Formula, Space group, System, Method, Result, expt.
Sc2CO, "R-3m, No. 166", -0.8% equibiaxial strain in (0001), r2SCAN meta-GGA, "near-Fermi-level density of states (DOS, window half-width ≈ 0.2 eV) 0.040 states/eV per atom; strain energy 2.196 meV per atom; mean biaxial stress (tension positive) -3.385 GPa", -
Pt6InAs, P4/mmm, -, TPSS, "near-Fermi-level density of states (DOS, window half-width ≈ 0.2 eV) 0.677 states/eV per atom", -
Pt2SnSe6, "P-3m1, No. 164", +3% equibiaxial strain in (0001), r2SCAN meta-GGA, "near-Fermi-level density of states (DOS, window half-width ≈ 0.2 eV) 0.126 states/eV per atom", -
Si5C3Ge2, "Imm2, No. 44", "(001)-plane biaxial strain: +3%, cell clamped out of plane", r2SCAN meta-GGA, "near-Fermi-level density of states (DOS, window half-width ≈ 0.2 eV) 0.076 states/eV per atom; mean biaxial stress (tension positive) 8.087 GPa", -
ordered ScVGe0.5Si0.5, "P4mm, No. 99", uniaxially strained by -1% along [100], DFT-LDA, "near-Fermi-level density of states (DOS, window half-width ≈ 0.2 eV) 1.119 states/eV per atom; max. atomic spin moment ms 0.000 μ_B", -
PdRh, "P4/mmm, No. 123", uniaxially strained by -3.6% along [110], DFT (PBEsol), "near-Fermi-level density of states (DOS, window half-width ≈ 0.2 eV) 1.833 states/eV per atom; mean Fermi speed 3.437 10⁵ m/s; strain energy 12.02 meV per atom; tension-positive uniaxial stress -6.943 GPa", -
Cd2SSe, P4/mmm, at 6 GPa, r2SCAN meta-GGA, "near-Fermi-level density of states (DOS, window half-width ≈ 0.2 eV) 0.023 states/eV per atom", -
ordered ZrTa0.5Nb0.5N2, "P-6m2, No. 187", +0.75% equibiaxial strain in (11-20), DFT (PBE), "near-Fermi-level density of states (DOS, window half-width ≈ 0.2 eV) 0.389 states/eV per atom; strain energy 2.147 meV per atom; mean biaxial stress (tension positive) 4.262 GPa", -
Pb2ScSbS6, "Fm-3m, No. 225", -, DFT (PBEsol), "near-Fermi-level density of states (DOS, window half-width ≈ 0.2 eV) 0.353 states/eV per atom", -
ZrZn4P2As2, "P4/mmm, No. 123", +2% equibiaxial strain in (001), rev-vdW-DF2, "near-Fermi-level density of states (DOS, window half-width ≈ 0.2 eV) 0.160 states/eV per atom", -
VWS2Se2, "P-6m2, No. 187", "+2% strain along [1-100], no Poisson relaxation", DFT-LDA, "near-Fermi-level density of states (DOS, window half-width ≈ 0.2 eV) 0.572 states/eV per atom; max. atomic spin moment ms 0.001 μ_B", -
ordered CrP0.5As0.5, "Pmn2_1, No. 31", uniaxially strained by +1% along [010], TPSS, "near-Fermi-level density of states (DOS, window half-width ≈ 0.2 eV) 0.847 states/eV per atom; spin polarisation near the Fermi level 38.55 %; max. atomic spin moment ms 1.037 μ_B", -
FeBiO3, "R3m, No. 160", -, DFT (PBEsol), "near-Fermi-level density of states (DOS, window half-width ≈ 0.2 eV) 0.564 states/eV per atom; spin polarisation near the Fermi level -58.46 %; max. atomic spin moment ms 2.708 μ_B; structural energy difference relative to the R3c form 24.39 meV per atom", "FeBiO3 (rhombohedrally distorted perovskite, R3c): ordered moment 4.11 μB (single crystal, for Fe)"
MnNa4N2S, "P4/mmm, No. 123", -, DFT-LDA, "near-Fermi-level density of states (DOS, window half-width ≈ 0.2 eV) 0.236 states/eV per atom", -
ReSTe, "P-3m1, No. 164", -, r2SCAN meta-GGA, "near-Fermi-level density of states (DOS, window half-width ≈ 0.2 eV) 0.666 states/eV per atom", -
Sb2AlP3, P3m1, -, WC, "near-Fermi-level density of states (DOS, window half-width ≈ 0.2 eV) 0.191 states/eV per atom", -